| formula | space group | system | theory | remark | result | expt. |
|---|---|---|---|---|---|---|
| CoBe3O | P-4m2 | - | GGA-PBEsol | - | bulk modulus 180 GPa | - |
| KBa2RuNb2O9 | P-3m1 | (01-11) surface | r²SCAN | - | E_surf 1.12 J/m² | - |
| GaReI6 | P-1, No. 2 | - | r2SCAN+rVV10 | - | magnetic moment per atom 0.00 μB/atom | - |
| MgScN | P4_2/mmc, No. 131 | - | r²SCAN | - | E_f -1.18 eV per atom | - |
| CoHfSnO6 | P6_322, No. 182 | - | r2SCAN+U+rVV10 | - | cell volume per atom 11.1 Å3/atom | - |
| rubidium beryllium borate fluoride | R32, No. 155 | - | r²SCAN | - | cell volume per atom 12.5 Å3/atom | volume = 12.53 Å³/atom (293 K, diffraction) |
| vanadium digermanide | P6_222, No. 180 | - | r²SCAN | - | G-modulus 114 GPa; elastic modulus 271 GPa | - |
| BaW2O6 | C2/m, No. 12 | - | r2SCAN+U | - | energy gain of the lowest magnetic state found (collinear or noncollinear) over the trial's own order 0.0 meV per magnetic atom; energy lowering due to spin noncollinearity with the structure frozen 0.0 meV per magnetic atom; noncollinear stabilization energy relative to the most stable collinear configuration 0.0 meV per magnetic atom; noncoplanar energy gain ΔE vs. the lowest collinear or coplanar spin arrangement 0.0 meV per magnetic atom; stabilization energy of the lowest collinear or noncollinear state relative to the ferromagnet 0.0 meV per magnetic atom; magnetisation μ₀M with spins free to rotate 0.17 T | - |
| Li3CaCuTe3 | P21/m | - | r2SCAN+rVV10 | - | calculated VBM–CBM gap 1.99 eV | - |
| (0001)-oriented Rb2Sr2Au3Bi surface | R-3m, No. 166 | - | r2SCAN+rVV10 | - | E_surf 0.39 J/m² | - |
| (001)-oriented AgPbSnSbTe4 surface | Pmmm, No. 47 | - | r²SCAN | - | E_surf 0.21 J/m² | - |
| Zn3ZrS5 | Pmn21 | - | r2SCAN+rVV10 | - | cell volume per atom 20.3 Å3/atom | - |
| thorium nitride iodide | Pmmn, No. 59 | - | vdW-DF-cx | - | density ρ 6.93 g/cm³; signed distance to the hull of all other phases (positive above) 172 meV/atom | - |
| Ti3Te7 | P21/m | - | r2SCAN+rVV10 | - | cell volume per atom 27.8 Å3/atom | - |
| HfMo2 | I4/mmm | - | the learned potential PET-MAD, at its own relaxed structure and not DFT's | - | mean atomic volume of the MLFF-optimized structure 17.38 Å3/atom; E_f (MLIP energies, MLIP-relaxed geometries) -0.139 eV per atom; machine-learned force field energy above the hull of competing phases at MLFF-optimised geometries 23 meV/atom | HfMo2 (Fd-3m): volume = 17.93 Å³/atom (diffraction), formation enthalpy = -19.2 kJ/mol (powder, high-temperature direct synthesis calorimetry) |
| Ca2Al2SiO6(OH)2 | I-42m, No. 121 | - | the RPA on the volume (on r2SCAN's orbitals) | - | equilibrium volume V_0 within the random phase approximation (RPA) 11.51 Å3/atom | - |
| ZrSnS4 | P-3m1 | - | r2SCAN+rVV10 | - | E_f -1.16 eV per atom | - |
| LiZnIn3Bi4 | P-42m, No. 111 | - | r2SCAN+rVV10 | - | E_f -0.10 eV per atom | - |
| Ba2Mn2O5 | C2 | - | r²SCAN | - | maximum local magnetic moment 3.12 μB; energy by which FM order is favored over the best competing order -81 meV per magnetic atom | - |
| PtHfTeSe6 | P3m1, No. 156 | - | r2SCAN+rVV10 | - | E_f -0.65 eV per atom | - |
| AlGe2N3 | Pnma, No. 62 | - | r²SCAN | - | cell volume per atom 12.5 Å3/atom | - |
| Mn2Rh2S5 | C2/c, No. 15 | - | r2SCAN+rVV10 | - | density ρ 4.94 g/cm³; signed distance to the hull of all other phases (positive above) 46 meV/atom; energy of cohesion 4.58 eV per atom | - |
| Pb2InGaTe5 | Cmc2_1, No. 36 | - | r2SCAN+rVV10 | - | density ρ 6.42 g/cm³; signed distance to the hull of all other phases (positive above) 120 meV/atom; energy of cohesion 3.04 eV per atom | - |
| Ni2InAlO5 | P2_1, No. 4 | - | r2SCAN+U | - | maximum local magnetic moment 1.71 μB; magnetization 0.06 T; energy by which FM order is favored over the best competing order -49 meV per magnetic atom | - |
| W4CrFePtCu | P-1, No. 2 | - | r²SCAN | - | magnetic moment per atom 0.25 μB/atom | - |
| Hf3Mn2GaN | Fd-3m | - | GGA-PBEsol | the magnetic order is undecided | maximum local magnetic moment 1.49 μB; magnetization 0.29 T; Fermi-level spin polarization magnitude 28 %; energy by which FM order is favored over the best competing order 4 meV per magnetic atom | - |
| MgBe6C2N2 | R-3m, No. 166 | - | HSE | - | calculated E_g (direct) 4.66 eV | - |
| Ti16Os3Cu3Te2 | C2/m, No. 12 | - | HSE06+D3 | - | magnetic moment per atom 0.00 μB/atom | - |
| ScBe4Al | F-43m | - | r²SCAN | - | cell volume per atom 11.6 Å3/atom | - |
| bismuth orthoniobate | P6_3, No. 173 | - | r²SCAN | - | cell volume per atom 18.5 Å3/atom | BiNbO4 (P-1): volume = 13.55 Å³/atom (diffraction) |
| WFe6Si | P4/mmm, No. 123 | - | r²SCAN | - | cell volume per atom 11.7 Å3/atom | - |
| YScTi2Fe6Al2 | Pm, No. 6 | - | r²SCAN | - | magnetic moment per atom 0.00 μB/atom | - |